With r2SCAN, we obtain for Mg3ZnO4 (P-6m2) a formation energy of -2.63 eV/atom.
With optB86b-vdW, we obtain for TaAgGa2 (P4/mmm) a volume of 16.1 Å³/atom.
Calculations on C49 titanium disilicide (Cmcm) (ε_biax = +2% in the (100) plane, all other strains zero) with AM05 yield a computed band gap of 0.00 eV. When unstrained TiSi2 (C49, Cmcm) is measured, the band gap is 0 eV (metallic, no gap).
Calculations on ordered Ga0.25Al0.75N (R-3m) (+1.5% uniaxial deformation along [1-100]) with HSE06 yield a computed smallest direct gap of 5.184 eV. In the lab, Ga0.25Al0.75N (alloy, P63mc) shows a band gap of 5.2 eV (film, doped, 295 K, photoluminescence).
Calculations on Sn3Ge4C (P3m1) (ε = +2% along [0001], all other strain components zero) with PBEsol+D3(BJ) (remark: doubtful) yield a density of states within about 0.2 eV of the Fermi level of 0.139 states/eV per atom.
With PBEsol, we obtain for Au2Te2S (C2/m) a formation energy of 0.04 eV/atom.
With PET-OMAD-S (machine-learned potential), we obtain for HfWGeSi3 (P4mm) a lowest optical phonon at the zone centre (negative if imaginary) of 115.2 cm⁻¹.
Calculations on AuAgIn3Sn (Pmm2) with r2SCAN+SOC yield a formation energy of -0.14 eV/atom.
With MS2, we obtain for Hf2Pd3Ag (P4mm) (remark: doubtful: it includes the strain energy of another functional's geometry) a formation energy of -0.66 eV/atom.
Calculations on Ta2V2CN (P3m1) with WC yield a formation energy of -0.76 eV/atom.
With PBEsol, we obtain for titanium phosphide (Fm-3m) (in the AlP lattice) (remark: without LO-TO splitting) a highest zone-center phonon frequency of 321 cm-1.
With r2SCAN, we obtain for Zr2S (P63/mmc) a volume of 20.4 Å³/atom.
Calculations on Pd3Pt3Ag2 (C2/m) with r2SCAN (remark: doubtful) yield an energy of mixing from Pd3Ag and Pt3Ag in the Cmmm structure of -9.453 meV/atom.
With RPA@r2SCAN, we obtain for gallium nitride (P42/mnm) an energy relative to the wurtzite structure of 59.85 meV/atom.
Calculations on K2BaMo2O8 (R-3m) (+2% uniaxial strain along [1-100]) with HSE06+BSE yield a binding energy of the lowest direct exciton of 2.636 eV, an energy of the lowest bright exciton of 3.704 eV and a refractive index at 589 nm with excitons of 1.838.
With vdW-DF-cx, we obtain for lithium niobate (P4mm) a volume of 12.5 Å³/atom. As measured, LiNbO3 (R3c) has a volume of 10.62 Å³/atom (293 K, diffraction).